We ran r2SCAN on Sn1 Ta8 (I4/mmm, no. 139) and found that its volume is 18.4 Å³/atom.
We ran r2SCAN+D3(BJ) on thiourea (CH4N2S) (Pnma, no. 62) (at 1.5 GPa) and found that its volume is 9.5 Å³/atom. In experiments on CH4N2S (Pnma) at ambient pressure, the volume is 11.27 Å³/atom (diffraction).
When Nb1 W1 (P4/mmm, no. 123) is calculated with vdW-DF3-opt2, the volume is 16.7 Å³/atom.
We ran MACE-MPA-0 (machine-learned potential) on Co3 Mn1 Pd2 (C2/m, no. 12) and found that its volume is 13.0 Å³/atom.